First-principles data

FeB3 (space group P21/m) / r2SCAN / magnetic moment per atom 0.00 μB per atom
(122)-oriented Nb<sub>12</sub>MoSn<sub>3</sub> surface (space group Pmmm) / r2SCAN / work function Φ 4.00 eV
InHfSbS<sub>5</sub> (space group P2<sub>1</sub>/m) / r²SCAN+rVV10 / formation enthalpy -1.00 eV/atom
Mn<sub>2</sub>Pd (space group Immm) / r2SCAN / crystallographic density D<sub>x</sub> 8.12 g/cm³ / atomisation energy per atom 3.87 eV/atom / density of states at the Fermi energy 0.591 per eV per atom
NiAl3O4(OH)4 (space group Pmn21) / r²SCAN+U / maximum local magnetic moment 0.99 μB / spontaneous magnetization 0.10 T / lowest energy among non-FM spin configurations, referenced to FM 2 meV per magnetic atom
Ca<sub>2</sub>La<sub>7</sub>Ni<sub>3</sub>N<sub>9</sub> (space group C2/m) / r2SCAN / magnetic moment per atom 0.10 μB per atom
Zr<sub>5</sub>NiPb<sub>3</sub> (space group P6<sub>3</sub>/mcm) / r2SCAN / crystallographic density D<sub>x</sub> 9.64 g/cm³ / energy above the lowest-energy combination of other phases -8 meV/atom / atomisation energy per atom 5.02 eV/atom / density of states at the Fermi energy 0.82 per eV per atom
Ca<sub>2</sub>Ni<sub>7</sub> (space group R-3m) / r2SCAN / modulus of elasticity in shear 59 GPa / elastic modulus (E) 152 GPa
chromium arsenide (space group P6<sub>3</sub>/mmc), double counting: fixed, bands: pbesol, kelvin: 600 / PBEsol+DMFT at 600 K with a fixed double counting, paramagnetic / energy gap from paramagnetic DMFT 0.0 eV / local magnetic moment at long times in dynamical mean-field theory 2.94 μB / DMFT instantaneous local magnetic moment 3.27 μB [observed: CrAs (Pnma): band gap 0 eV (a metal, no gap)]
MnCo<sub>3</sub> (space group P4/mmm) / r2SCAN / maximum local magnetic moment 3.36 μB / spontaneous magnetization 2.29 T / abs(P(E<sub>F</sub>)) 34 % / lowest energy among non-FM spin configurations, referenced to FM 205 meV per magnetic atom [observed: Co0.75Mn0.25 (alloy, Fm-3m): ordered moment 0.6 μB (for Co, average moment), saturation moment per atom 0.5 μB (magnetisation)]
FeSiO<sub>4</sub> (space group C2/c) / r²SCAN+U / volume 10.5 Å^3/atom
Sn(NO<sub>3</sub>)<sub>2</sub> (space group P2<sub>1</sub>3) / r²SCAN+rVV10 / magnetic moment per atom 0.00 μB per atom
titanium phosphide (space group Fm-3m) / r²SCAN+rVV10 / formation enthalpy -1.24 eV/atom [observed: TiP (hexagonal, P63/mmc): formation enthalpy -283 kJ/mol (298 K)]
Pd8Sb (space group I4/mmm) / r²SCAN+DMFT at 600 K with a fixed double counting, paramagnetic / energy gap from paramagnetic DMFT 0.0 eV / DMFT mass enhancement 1/Z 1.10 / highest DMFT-calculated instantaneous local moment along the quantization axis 0.64 μB / largest long-lived local moment along one axis in paramagnetic DMFT 0.00 μB
CoZrRuO<sub>6</sub> (space group P2/m) / r²SCAN+U / maximum local magnetic moment 1.46 μB / spontaneous magnetization 0.00 T / lowest energy among non-FM spin configurations, referenced to FM -42 meV per magnetic atom
Ti2Co3RhSn2 (space group Pn-3m), double counting: fixed, bands: r2scan, kelvin: 600 / r²SCAN+DMFT at 600 K with a fixed double counting, paramagnetic / energy gap from paramagnetic DMFT 0.0 eV / largest long-lived local moment along one axis in paramagnetic DMFT 0.58 μB / highest DMFT-calculated instantaneous local moment along the quantization axis 1.54 μB
(101)-oriented Pd<sub>8</sub>Si surface (space group I4/mmm) / r2SCAN / E<sub>surf</sub> 1.52 J/m^2
Ti<sub>5</sub>Fe<sub>2</sub>C<sub>5</sub>Sb (space group P4/mmm) / PBEsol / modulus of elasticity in shear 147 GPa / elastic modulus (E) 362 GPa
LaMnGa (space group P4/nmm) / r2SCAN / crystallographic density D<sub>x</sub> 6.18 g/cm³ / energy above the lowest-energy combination of other phases -5 meV/atom / atomisation energy per atom 3.80 eV/atom / density of states at the Fermi energy 0.45 per eV per atom
Yb2CuGe4O12 (space group P-1) / r²SCAN+U / volume 12.9 Å^3/atom
MgNb<sub>2</sub>Si (space group C2/m) / r2SCAN / formation enthalpy -0.43 eV/atom
Ba<sub>6</sub>In<sub>4</sub>NHOF<sub>24</sub> (space group P1) / HSE06 / theoretical E<sub>g</sub>^dir 3.58 eV
Ca<sub>4</sub>Y<sub>2</sub>Mn<sub>3</sub>Al<sub>9</sub> (space group P-3m1) / r2SCAN / magnetic moment per atom 0.00 μB per atom
MgAlGeN3 (space group I-42d) / r2SCAN / volume 11.2 Å^3/atom